DFT results

NbNiPt in Pma2 by MACE-MPA-0 (machine-learned potential) (remark: without LO-TO splitting) => highest optical phonon frequency at Γ 324 1/cm
Si3Bi4 in P-43m, No. 215 by GGA-PBEsol => Hill shear modulus 17.99 GPa, E_VRH 47.36 GPa, c11 61.27 GPa, c12 33.95 GPa, c44 21.62 GPa, Hill-averaged Poisson ratio 0.317
Mg5HgO6 in C2/m, No. 12 by r²SCAN => electron effective mass m* 0.34 m0
K4Ta3NbO12 in Im-3m, -2% biaxial strain in the (111) plane by HSE => a-axis length 7.910 Å, density ρ 6.611 g/cm3, average nearest-neighbor distance 2.133 Å, minimum distance from O to its nearest neighbors 1.974 Å, largest O–ligand distance in the first coordination shell 1.981 Å, perpendicular strain ε⊥ along the (111) normal 1.613 %
LaC2 in Fm-3m, No. 225 by LDA => atomic volume 16.7 Å³ per atom; vs experimental value: LaC2 (I4/mmm): volume = 16.95 Å³/atom (diffraction)
Sr2PtLi in R3m, No. 160 by r²SCAN => atomic volume 32.8 Å³ per atom
RaCr2Bi2 in I4/mmm, at 2 GPa by GGA-PBEsol => atomic volume 27.0 Å³ per atom
C3H10Cl2N2O4 in P-1, No. 2 by rVV10 (remark: doubtful) => electron effective mass m* 1.32 m0
Y3Ru2In in P4/mmm, No. 123, uniaxial strain ∥ [100]: +2%, transverse dimensions constant by PET-MAD-S 1.6 (machine-learned potential) => strain energy per atom 4.885 meV atom⁻¹, longitudinal stress in uniaxial tension (+) or compression (−) 3.478 GPa
Ag3NbS2Se2 in Cmm2, No. 35 by vdW-DF-C09 => atomic volume 27.3 Å³ per atom
In2Al5As6Sb in R3m, No. 160, +1.5% uniaxial strain parallel to [1-100] by r²SCAN => strain averaged over the two transverse directions -0.359 %
RuCo2NiAl2 in P3m1, No. 156 by r²SCAN => DOS near EF (about ±0.2 eV) 0.590 states/eV per atom, near-EF spin polarization -43.77 %, largest on-site spin moment 1.250 Bohr magnetons
Mg4SnSiO8 in P3m1 by BLYP+D3 => electron effective mass m* 0.43 m0
Al6NP4As in P3m1, No. 156 by GGA-PBEsol (remark: without LO-TO splitting) => highest optical phonon frequency at Γ 685 1/cm
ordered Bi2S0.5Te2.5 in Cm, No. 8, +1.5% shear deformation between [010] and [001] by r²SCAN+D3(BJ) => directional harmonic mean hole mass ⟨1/mh*⟩⁻¹ 0.186 m0, strain energy per atom 0.596 meV atom⁻¹, shear component of the stress tensor 0.381 GPa
Au2CdSiS4 in Pmn21 by PET-OMat-S (machine-learned potential) (remark: without LO-TO splitting) => highest optical phonon frequency at Γ 483 1/cm
Ca4VBi5O13 in Pm by PBE+U => a-axis length 5.824 Å, b lattice parameter 7.116 Å, cell parameter along the c axis 9.223 Å, conventional-cell β 105.4 deg
YCrFeCoC in Pmmm, No. 47, (001) biaxial strain, ε∥ = -4.5%, ε⊥ = 0 by r²SCAN => magnetic moment per atom 0.72 Bohr magnetons per atom
CsRb2ReO4 in I-42m, No. 121 by TASK (remark: doubtful) => directional harmonic mean hole mass ⟨1/mh*⟩⁻¹ 5.302 m0
Ni3Fe4 in I4/mmm, No. 139 by GGA-PBEsol => DOS near EF (about ±0.2 eV) 1.082 states/eV per atom, near-EF spin polarization -66.02 %, largest on-site spin moment 2.595 Bohr magnetons
C10H4Br2N4S4 in P2_1/c, No. 14, at 2 GPa by rVV10 => calculated direct gap Eg,dir 1.185 eV
Zr2NbMn2 in Immm by BEEF-vdW => atomic volume 17.4 Å³ per atom
SrZn5 in F-43m, No. 216 by GGA-PBEsol => density ρ 6.300 g/cm3, average nearest-neighbor distance 2.827 Å, a-axis length 7.589 Å, mean distance between the Zn site and its first-shell neighbors 2.882 Å
CrAlF6 in R-3, No. 148 by GGA-PBEsol => formation energy -3.08 eV per atom